rev-vdW-DF2 gives orthorhombic SiS2 (Ibam, no. 72) (-1.5% uniaxial deformation along [010]) an average volume per atom of 24.0 Å³ per atom. In experiments on unstrained SiS2 (Ibam), the volume is 24.96 Å³/atom (diffraction).
PBEsol predicts that Cd5ZnSeS3Te2 (Cm) (-2% biaxial strain in the (010) plane) has an average volume per atom of 26.7 Å³ per atom.
r²SCAN-L predicts that In4Cu4BiSb3 (P-43m, no. 215) has an average volume per atom of 23.0 Å³ per atom.
PBEsol gives Cu7AgP4 (P-43m, no. 215) an average volume per atom of 13.8 Å³ per atom.
HSE06+D3(BJ) gives LiHgBr3 (C2/m, no. 12) an average volume per atom of 27.8 Å³ per atom.
r2SCAN gives Hg2Zn2S3Se (P3m1, no. 156) an average volume per atom of 23.4 Å³ per atom.
r²SCAN-L gives La2Rh4NiPtB2 (I4/mmm) an average volume per atom of 15.6 Å³ per atom.
PBEsol predicts that Pd2InAl (P4/mmm, no. 123) has an average volume per atom of 15.6 Å³ per atom.
PET-OMat-S (machine-learned potential) predicts that cotunnite HfO2 (-1% uniaxial deformation along [010]) has an average volume per atom of 10.0 Å³ per atom. In experiments on unstrained HfO2 (P21/c), the volume is 11.53 Å³/atom (diffraction).
PBEsol predicts that Ag2HgSnS2Te2 (Fmm2, no. 42) has an average volume per atom of 28.1 Å³ per atom.
r2SCAN gives BeZn5S6 (P3m1, no. 156) an average volume per atom of 18.7 Å³ per atom.
r²SCAN+D3(BJ)-ATM predicts that FrGaO2 (I-42d) (-3.6% biaxial strain in the (001) plane) has an average volume per atom of 18.0 Å³ per atom.